crystal  symmetry  system  expt.  method  remark  result
ordered Ge0.3Si0.7  I-4m2, No. 119  -  -  optB88-vdW  -  hole mass (harmonic mean over directions) 0.191 m_e
argutite (GeO2)  -  shear strain of +4.5% between the [100] and [001] directions  unstrained GeO2 (rutile-type, P42/mnm): highest zone-centre phonon = 873 cm⁻¹ (300 K, micro-Raman spectroscopy)  PBE  without LO-TO splitting  highest zone-center phonon 788 cm⁻¹
InAlO3  C2/m  -  -  SevenNet-0 (machine-learned potential)  without LO-TO splitting  highest zone-center phonon 743 cm⁻¹
3C-Ag  -  -  bulk modulus = 105 GPa (adiabatic)  EAM (force field)  -  bulk modulus 104 GPa
PbZnSe2  P3m1, No. 156  -  -  LDA  -  formation energy -0.42 eV per atom
CoNi4Al5  P4/mmm, No. 123  uniaxial strain ε = -1% along [100]  -  PBE  -  density of states within about 0.2 eV of the Fermi level 0.471 states/eV per atom
Ba2ScNbO6  P4/mmm, No. 123  -  -  PBEsol  -  calculated band gap 0.57 eV
ordered Zr0.5Ti0.5Sn  Pmn21, No. 31  -0.75% equibiaxial strain in (010)  -  PBEsol  -  density of states within about 0.2 eV of the Fermi level 0.383 states/eV per atom; energy relative to the unstrained cell 0.860 meV/atom; mean in-plane stress, positive in tension -0.890 GPa
W2HfS4Se2  Cm, No. 8  -  -  PBE+D3(BJ)  -  mean distance from the Hf site to its 6 nearest neighbours 2.520 Å
CuNiSn2  P-3m1, No. 164  -  -  PBEsol  -  calculated band gap 0.00 eV
TiNb2MoN4  P-3m1, No. 164  -1.5% equibiaxial strain in (0001)  -  PBEsol  -  volume 9.9 Å³ per atom
CoAuAg2  Pmm2, No. 25  -  -  LDA  -  density of states within about 0.2 eV of the Fermi level 1.058 states/eV per atom; spin polarisation near the Fermi level -72.39 %; largest spin moment on one atom 1.786 μB
CdO  P3221  on the lattice of HgO  unstrained CdO (Fm-3m): optical gap = 2.5 eV (direct)  r2SCAN+rVV10  -  calculated band gap 0.00 eV
GdFeO3-type BiNiO3  -  -  -  CHGNet 0.3.0 (machine-learned potential)  without LO-TO splitting  highest zone-center phonon 420 cm⁻¹
AlCNi3  Pm-3m, No. 221  -  -  PBEsol  -  lattice constant a 3.733 Å; density 6.864 g/cm³; mean distance to the nearest neighbour 2.021 Å; shortest distance from C to its first shell of neighbours 1.867 Å; longest distance from C to its first shell of neighbours 1.867 Å
TaSi3Ge4  Amm2, No. 38  -  -  GFN1-xTB (tight binding)  -  bulk modulus 77 GPa
cubic CsSnCl3  Pm-3m, No. 221  -  volume = 33.35 Å³/atom (diffraction)  r2SCAN  -  volume 34.6 Å³ per atom
LiCaMg2  P4/mmm  +3.6% biaxial strain in the (001) plane  -  MACE-MPA-0 (machine-learned potential)  -  energy relative to the unstrained cell 5.078 meV/atom; mean in-plane stress, positive in tension 0.851 GPa
BaBiS2F  P4/nmm, No. 129  -  -  HSE06@PBE  -  calculated band gap 1.31 eV
Ba2GaTaO6  P4/mmm  -  -  HSE06  -  calculated smallest direct gap 3.122 eV
ordered W0.5Mo0.5Si2  P2, No. 3  -3% equibiaxial strain in (001)  -  HSE06  doubtful: it includes the strain energy of another functional's geometry  energy relative to the unstrained cell 40.40 meV/atom
TaNbO5  Immm, No. 71  pressurized to 4.5 GPa  -  PBE  -  longest distance from O to its first shell of neighbours 2.190 Å; change in volume -2.063 %
Al6P5As  P3m1, No. 156  -  -  HSE06@PBE  -  calculated band gap 1.98 eV
NiCo2TiAl2  P-4m2, No. 115  -  -  SevenNet-0 (machine-learned potential)  without LO-TO splitting  highest zone-center phonon 493 cm⁻¹
K3TaO8  I-42m, No. 121  +0.75% equibiaxial strain in (001)  -  r2SCAN  -  calculated smallest direct gap 4.109 eV
Pd2Ni2GeSi3  Pm  -  -  r2SCAN  doubtful: it includes the strain energy of another functional's geometry  formation energy -0.43 eV per atom
Cu6GaSn  Pmm2, No. 25  +1.6% equibiaxial strain in (001)  -  PBEsol  -  energy relative to the unstrained cell 3.569 meV/atom; mean in-plane stress, positive in tension 2.851 GPa
Pd2Fe3  I4/mmm, No. 139  -  -  SevenNet-0 (machine-learned potential)  -  lowest optical phonon at the zone centre (negative if imaginary) 126.0 cm⁻¹
ordered Cd0.5Hg0.5S  R3m, No. 160  -  -  HSE06@PBE  -  calculated smallest direct gap 1.027 eV
Sc2InN3  I4/mmm, No. 139  -  -  PET-OMAD-S (machine-learned potential)  -  elastic constant C44 121.9 GPa; Poisson's ratio (Hill average) 0.236; longitudinal speed of sound in a polycrystal 7.766 km/s; transverse speed of sound in a polycrystal 4.565 km/s; elastic Debye temperature 664.8 K
CoCu3  P-6m2  -  -  rSCAN  -  density of states within about 0.2 eV of the Fermi level 0.494 states/eV per atom; mean Fermi velocity 5.539 10⁵ m/s; spin polarisation near the Fermi level -37.95 %; largest spin moment on one atom 1.925 μB
MnSnO3  R3c, No. 161  -1% equibiaxial strain in (0001)  unstrained MnSnO3 (R-3): volume = 12.02 Å³/atom (diffraction)  SevenNet-l3i5 (machine-learned potential)  -  volume 12.2 Å³ per atom